Simulation summary

At the rigid-ion Morse (force field) level, Zr2TiGeO8 (Cm) shows a volume of 13.4 Å³ per atom.

According to EAM (force field), MoTaW2 (No. 123) has a volume of 16.3 Å³ per atom.

At the PET-OMat-S (machine-learned potential) level, ZrV3O8 (No. 12) (uniaxial [010] strain of -1%) shows a volume of 10.9 Å³ per atom.

At the PBEsol level, BeZnSnGeP4 (No. 82) shows a volume of 19.6 Å³ per atom.

At the PBEsol level, Mg2Sn2S3Se (No. 6) shows a volume of 21.5 Å³ per atom.

According to MACE-MPA-0 (machine-learned potential), NaLiCu2Se2 (P4mm) (-3% uniaxial strain along [001]) has a volume of 18.1 Å³ per atom.

At the PBE level, Ta4GeC3 (No. 215) shows a volume of 16.4 Å³ per atom.

At the PBEsol level, Ba2TiRuO6 (Pmm2) shows a volume of 12.6 Å³ per atom.

In the lab, Mo (Im-3m) shows a volume of 15.57 Å³/atom (diffraction). At the r2SCAN level, Mo (Im-3m) shows a volume of 15.6 Å³ per atom.

At the PET-OMat-S (machine-learned potential) level, CoNiAl2 (No. 6) ((001) biaxial strain, ε = -1.6%) shows a volume of 12.1 Å³ per atom.

At the MS2 level, Ga2AlP2As (No. 156) shows a volume of 21.4 Å³ per atom.

According to EAM (force field), FePtNi2 (R-3m) has a volume of 11.9 Å³ per atom.